Simulation summary

PbVO2(SeO3)F [Pbca] / HSEsol / atomic volume: 14.1 Å³ per atom; vs expt.: volume = 14.46 Å³/atom (293 K, diffraction)
cubic Cr₂₃C₆ [Fm-3m, No. 225] / PBE / ΔEf: -0.08 eV per atom; vs expt.: formation enthalpy = -364.84 kJ/mol
cubic HgF₂ (mercury difluoride) [Fm-3m, No. 225] / r2SCANh / atomic volume: 14.1 Å³ per atom; vs expt.: volume = 14.17 Å³/atom (diffraction)
Ba6BiB3S12 [P21/c], on the r2SCAN+rVV10 structure / PBE0 / calculated bandgap: 4.17 eV
monoclinic MnCoNiLi₃O₆ [C2, No. 5] / optB86b-vdW / ΔEf: -1.75 eV per atom
scacchite (manganous chloride) / LAK / magnetic moment per atom: 1.67 μB per atom
cotunnite (plumbous chloride) [Pnma, No. 62], geometry from r2SCAN plus rVV10 nonlocal correlation / G0W0@r2SCAN / calculated smallest direct band-gap energy Eg,dir: 5.78 eV; vs expt.: band gap = 4.86 eV (probably a direct gap, at an unstated temperature, from optical spectra, on microcrystals embedded in NaCl)
VOCl [Pmmn], on the r2SCAN+U+rVV10 structure / G0W0@HSE06 / calculated smallest direct band-gap energy Eg,dir: 3.65 eV; vs expt.: band gap = 2.0 eV